Simulation summary

## trigonal CaZn<sub>2</sub>P<sub>2</sub> (P-3m1), temperature: 300, grain: 50
Boltzmann equation in PET-MAD, on a structure that the potential relaxed and DFT didn't results
coherence fraction κ<sub>C</sub>/κ<sub>L</sub> at 300 K (MLIP, BTE): 1.86 %
relative weight of the four-phonon channel in the scattering of phonons that carry heat, from MLIP-based Boltzmann transport at 300 K: 7.4 %
phonon mean free path at which the normalized cumulative κ<sub>L</sub> reaches 0.5 (BTE with an MLFF, T = 300 K): 40.6 nm
MLIP lattice thermal conductivity in the a direction at 300 K from the phonon BTE: 7.26 W/mK
MLIP-BTE κ<sub>l</sub> ∥ b at 300 K: 7.26 W/mK
κ<sub>ph</sub> ∥ c (300 K, BTE, ML potential): 5.31 W/mK
measured: thermal conductivity 3.3 W/(m K) (295 K, experimental lattice thermal conductivity)

## wurtzite gallium nitride
DD-r2SCANH with spin-orbit coupling results
calculated band gap: 3.64 eV
measured: band gap 3.4 eV (wurtzite, at Γ)

## tetragonal CdIn<sub>2</sub>SnP<sub>4</sub> (I-42m)
r2SCAN results
modulus of rigidity: 33 GPa
Young's modulus: 85 GPa

## FeCo2Ni3Pt3 (Imm2)
phonons alone in PBEsol, with the spins held in order, at 300 K results
electron mean free path due to electron-phonon scattering at 300 K: 38.3 nm
phonon-limited electrical resistivity at 300 K: 4.30 μΩ-cm

## SnGe3O8 (Cmmm), temperature: 300
Boltzmann equation in PET-MAD, on a structure that the potential relaxed and DFT didn't results
coherence fraction κ<sub>C</sub>/κ<sub>L</sub> at 300 K (MLIP, BTE): 1.56 %
relative weight of the four-phonon channel in the scattering of phonons that carry heat, from MLIP-based Boltzmann transport at 300 K: 3.3 %
phonon mean free path at which the normalized cumulative κ<sub>L</sub> reaches 0.5 (BTE with an MLFF, T = 300 K): 55.2 nm
MLIP lattice thermal conductivity in the a direction at 300 K from the phonon BTE: 22.30 W/mK
MLIP-BTE κ<sub>l</sub> ∥ b at 300 K: 25.50 W/mK
κ<sub>ph</sub> ∥ c (300 K, BTE, ML potential): 35.31 W/mK

## tetragonal K<sub>2</sub>HgGeTe<sub>4</sub> (I-42m)
r2SCAN results
E<sub>f</sub>: -0.64 eV atom⁻¹

## rhombohedral LiLa<sub>2</sub>Mg<sub>3</sub> (R-3m), (0001) slab
r2SCAN results
γ<sub>surf</sub>: 0.84 J/m²

## rhombohedral ordered Sn<sub>0.75</sub>Ge<sub>0.25</sub>Te (R3m), temperature: 600, bands: hse06, carriers: electrons, doping: 19
strained cells' levels (r2SCAN, without spin-orbit coupling) results
electron deformation potential: 2.3 eV

## tetragonal Ho<sub>4</sub>SnTe<sub>3</sub> (I4/mmm)
r2SCAN+rVV10 results
ρ<sub>calc</sub>: 8.42 g/cm³
ΔE vs. competing phases: 0 meV per atom
D(E<sub>F</sub>): 0.37 per eV per atom

## WS2 (P-62c), gap: HSE06, wavelength: 589, thickness: 500
r2SCAN+rVV10 with independent particles and HSE06's gap, where absorption reaches 1 per μm results
remark: by direct transitions alone, 0.62 eV above the indirect gap
absorption onset (α = 1 μm⁻¹): 2.42 eV

## monoclinic As<sub>2</sub>TeSe<sub>2</sub> (C2/m)
HSE06, with r2SCAN's spin-orbit correction results
calculated band gap energy E<sub>g</sub> of the photodiode material: 0.93 eV

## YBeSi (P63/mmc), (0001) surface
PBEsol results
γ<sub>surf</sub>: 1.96 J/m²

## rhombohedral NaCu<sub>3</sub>S<sub>2</sub> (R-3m)
r2SCAN+rVV10 results
modulus of rigidity: 15 GPa
Young's modulus: 37 GPa

## trigonal TlBi<sub>2</sub> (P-3m1)
optB86b-vdW results
magnetization M: 0.00 μB/atom

## orthorhombic Zr<sub>3</sub>B<sub>3</sub>N (Cmcm), spin-orbit: if heavy
r2SCAN results
minimum over directions of the phonon-limited resistivity ρ at 300 K (r2SCAN, with SOC correction if any): 36.66 μΩ-cm
resistivity anisotropy ρ<sub>max</sub>/ρ<sub>min</sub> (r2SCAN, with any spin-orbit correction): 1.64
phonon-limited resistivity at 77 K from the Ziman formula (r2SCAN, including any spin-orbit correction): 4.08 μΩ-cm
d ln ρ<sub>e</sub>-ph/dT at T = 300 K (r2SCAN, SOC-corrected where applicable): 0.442 % per K
r2SCAN Drude scattering time τ of electrons at 300 K, including any SOC correction: 9.8 fs
Drude plasma energy at the r2SCAN level, with any correction for the spin-orbit interaction: 3.34 eV

## hexagonal Ti<sub>5</sub>GeN<sub>4</sub> (P6<sub>3</sub>/mmc)
r2SCAN results
ρ<sub>calc</sub>: 5.68 g/cm³
ΔE vs. competing phases: 13 meV per atom
crystal binding energy relative to isolated atoms: 6.33 eV atom⁻¹
D(E<sub>F</sub>): 0.45 per eV per atom